{"compound": "ScHf2Pt3", "space_group": "P4/mmm, no. 123", "method": "r2SCAN+SOC", "average volume per atom [Å3/atom]": 18.2}
{"compound": "FrCs2K3Br6", "space_group": "C2/m, no. 12", "method": "r2SCAN+rVV10", "electron effective mass [m₀]": 0.37}
{"compound": "MgB2SiO6", "space_group": "R-3, no. 148", "method": "DFT (r2SCAN)", "electron effective mass [m₀]": 1.26}
{"compound": "CdZn3S2Se2", "space_group": "R3m, no. 160", "method": "DFT (r2SCAN)", "remark": "without LO-TO splitting", "ω_max(Γ) [cm-1]": 323}
{"compound": "CoB (cobalt monoboride)", "space_group": "P63/mmc, no. 194", "method": "HISS", "average volume per atom [Å3/atom]": 7.7, "observed": "CoB (Pnma): volume = 7.86 Å³/atom (diffraction)"}
{"compound": "LaRhAl5", "space_group": "P4/mmm, no. 123", "method": "vdW-DF", "E_form [eV atom⁻¹]": -0.59}
{"compound": "WC-type molybdenum phosphide", "system": "(0001) in-plane biaxial strain of +1.5%", "method": "OFR2", "theoretical E_gap [eV]": 0.00, "observed": "unstrained MoP (P-6m2): band gap = 0 eV (a metal, no gap)"}
{"compound": "trirutile zinc tantalate", "method": "r2SCAN+D3(BJ)", "electron effective mass [m₀]": 1.44}
{"compound": "SrRhGa", "space_group": "P4/nmm, no. 129", "system": "(001) in-plane biaxial strain of +1.5%", "method": "OFR2", "electronic DOS in a window of about ±0.2 eV centered on the Fermi energy [states/eV per atom]": 0.263, "strain energy [meV atom⁻¹]": 3.462, "mean in-plane stress σ∥ (positive = tensile) [GPa]": 1.860}
{"compound": "Mo2RuRh3Si2", "space_group": "I4mm, no. 107", "method": "PET-OMat-S (machine-learned potential)", "GH [GPa]": 127.7, "polycrystalline Young's modulus (Hill) [GPa]": 326.0, "highest Gamma-point phonon wavenumber of the calculated cell [cm-1]": 367.6, "ν (Hill average)": 0.276, "longitudinal sound velocity vl (polycrystalline) [km s⁻¹]": 6.448, "vt (polycrystal) [km s⁻¹]": 3.584}
{"compound": "V3GaC2", "space_group": "P63/mmc", "method": "DFT (r2SCAN)", "lattice constant a [Å]": 2.919, "c-axis length [Å]": 17.60, "density [g cm⁻³]": 6.306, "average nearest-neighbor distance [Å]": 2.125}
{"compound": "YGaCO", "space_group": "R-3m, no. 166", "method": "HSE12", "wavenumber of the lowest-lying optical phonon at the Brillouin zone centre (negative if imaginary) [cm-1]": 95.68}
{"compound": "CdTiTa", "space_group": "P4/nmm", "method": "SG4", "electronic DOS in a window of about ±0.2 eV centered on the Fermi energy [states/eV per atom]": 0.762}
{"compound": "AuGeAs2", "space_group": "C2/m, no. 12", "method": "DFT (PBEsol)", "electronic DOS in a window of about ±0.2 eV centered on the Fermi energy [states/eV per atom]": 0.333, "mean Fermi speed [10⁵ m/s]": 9.021, "GH [GPa]": 35.54, "polycrystalline Young's modulus (Hill) [GPa]": 92.85, "ν (Hill average)": 0.306, "longitudinal sound velocity vl (polycrystalline) [km s⁻¹]": 3.780}
{"compound": "Al2SnSe", "space_group": "I-42d", "method": "DFT (PBEsol)", "theoretical E_gap [eV]": 0.86}
{"compound": "Sc2CoIn", "space_group": "P4/mmm, no. 123", "method": "PET-OMat-S (machine-learned potential)", "wavenumber of the lowest-lying optical phonon at the Brillouin zone centre (negative if imaginary) [cm-1]": 104.8}
{"compound": "K5PS", "space_group": "P4/mmm, no. 123", "method": "GW (G0W0@r2SCAN)", "theoretical E_gap [eV]": 1.68}
{"compound": "MgSc2Ir", "space_group": "P4/mmm", "method": "DFT (PBEsol)", "E_form [eV atom⁻¹]": -0.54}
{"compound": "Ru4Al3Si", "space_group": "Pmmm, no. 47", "method": "LAK", "theoretical E_gap [eV]": 0.00}
{"compound": "VTaP2", "space_group": "Imm2, no. 44", "method": "DFT (PBEsol)", "average volume per atom [Å3/atom]": 14.2}
{"compound": "MgCN2 (magnesium cyanamide)", "space_group": "Pnma, no. 62", "system": "3 GPa", "method": "DFT (PBEsol)", "average volume per atom [Å3/atom]": 10.2}
{"compound": "Al5P3Sb2", "space_group": "R3m, no. 160", "method": "optB88-vdW", "reciprocal of the direction-averaged inverse hole effective mass [m₀]": 0.261}
{"compound": "GeSi3C6", "space_group": "Cm, no. 8", "system": "10 GPa", "method": "PET-OMat-S (machine-learned potential)", "average volume per atom [Å3/atom]": 9.5}
{"compound": "TlNbO4", "space_group": "P2/c", "method": "vdW-DF2", "GH [GPa]": 39.94, "polycrystalline Young's modulus (Hill) [GPa]": 107.4, "ν (Hill average)": 0.345, "longitudinal sound velocity vl (polycrystalline) [km s⁻¹]": 4.859, "vt (polycrystal) [km s⁻¹]": 2.366}